1. CsAg2I3 [P21, monoclinic]: r2SCAN+rVV10 volume 36.4 Å³/atom; vs expt.: CsAg2I3 (Pnma): volume 39.52 Å³/atom (diffraction)
2. BaRhCu2Al2 [P4/nmm]: r2SCAN meta-GGA density 5.49 g/cm³, energy above competing phases 177 meV/atom, cohesive energy 4.10 eV/atom, states at Fermi level 0.40 per eV per atom
3. Au2Ti4N3 [P-3m1, trigonal]: GGA-PBEsol bulk modulus 219 GPa
4. V3Pd22In7 [Fmmm, orthorhombic], interstitial C atom: r2SCAN meta-GGA binding energy of one added C atom 0.91 eV, volume that one added C atom takes up 5.0 Å³, change of the cell's net moment with one C atom added 3.34 μB
5. Bi5As11O23 [P1, triclinic]: r2SCAN+rVV10 bulk modulus 29 GPa
6. rock salt barium sulphide: HSE06 hybrid DFT calculated band gap 3.14 eV; vs expt.: band gap 3.8 eV (rock salt, indirect)
7. TlOsO4 [I41/a, tetragonal]: r2SCAN meta-GGA volume 18.1 Å³/atom
8. AlSi4C4N(100) slab [Pmn21, orthorhombic]: r2SCAN meta-GGA surface energy 3.04 J/m2
9. Ca4NiAu3(22-1) slab [Cm, monoclinic], non-spin-polarized: r2SCAN meta-GGA surface energy 0.72 J/m2
10. ZnRhF7(001) slab [Imma, orthorhombic]: HSE06, as a correction to r2SCAN ionisation energy by HSE06 11.27 eV, electron affinity by HSE06 9.25 eV
11. TlCl3 [Pnnm]: r2SCAN+rVV10 energy of formation -0.91 eV/atom; vs expt.: TlCl3 (CrCl3 type): formation enthalpy -315 kJ/mol, or -0.816 eV/atom
12. RhZnAl2 [Fm-3m]: r2SCAN meta-GGA volume 13.8 Å³/atom
13. Sn3Sb2O8F2 [P21/c]: HSE06+D3 net moment 0.00 μB/atom
14. Hf3TiPoTe [P4mm]: r2SCAN+D4 volume 24.8 Å³/atom
15. fcc cobalt, non-spin-polarized: r2SCAN meta-GGA energy of formation 0.50 eV/atom; vs expt.: Co (β, fcc, Fm-3m): formation enthalpy 0.11 kcal/mol (298 K, relative to hexagonal α-Co)
16. Cs2RbYH6 [Fm-3m, cubic]: r2SCAN+U, at the ground state's structure estimated depth of Ce³⁺'s 5d level below the conduction band 0.81 eV
17. Cs4AuI3 [P4/mmm, tetragonal]: r2SCAN+rVV10 energy of formation -1.42 eV/atom
18. MgRhSn2(010) slab [Cmcm, orthorhombic]: RPBE adsorption energy of CO by RPBE -0.42 eV
19. T2-MgAl2C2 [P-3m1]: GGA-PBEsol bulk modulus 138 GPa
20. NGO [R-3c, rhombohedral]: r2SCAN meta-GGA (remark: 4f moments left out) net moment 0.00 μB/atom
21. lanthanum monoiodide [P-6m2, hexagonal]: r2SCAN meta-GGA net moment 0.00 μB/atom
22. RhBO3 [P21/m, monoclinic]: r2SCAN meta-GGA density 5.51 g/cm³, energy above competing phases 218 meV/atom, cohesive energy 5.57 eV/atom
23. β-magnesium molybdate [C2/m, monoclinic], neutral O vacancy, O-rich growth conditions: r2SCANh defect formation energy 4.65 eV
24. Zr5Ti4N10 [P-1, triclinic]: r2SCAN meta-GGA net moment 0.00 μB/atom
25. AgMo3O10 [P2/c, monoclinic]: r2SCAN+U energy of formation -1.62 eV/atom
26. ZnBe3Te4(21-30) slab [P3m1, trigonal]: r2SCAN+rVV10 surface energy 0.46 J/m2
27. Th2AlC [P63/mmc, hexagonal]: r2SCAN meta-GGA net moment 0.00 μB/atom
28. milotaite (PdSbSe), (100) slab: RPBE work function 4.64 eV
29. Ti5Fe2Ru8Sn2Si3 [R-3m, rhombohedral]: r2SCAN+rVV10 density 9.02 g/cm³, energy above competing phases 41 meV/atom, cohesive energy 6.20 eV/atom
30. Li2GaBS4 [Pc, monoclinic]: r2SCAN meta-GGA hole self-trapping energy 0.10 eV, depth of the self-trapped hole's level 1.03 eV
31. Cu8Ni4Fe3AlS16 [P-4, tetragonal]: r2SCAN meta-GGA volume 17.5 Å³/atom
32. MgGa2Te4(103) slab [I-4, tetragonal]: r2SCAN+rVV10 surface energy 0.52 J/m2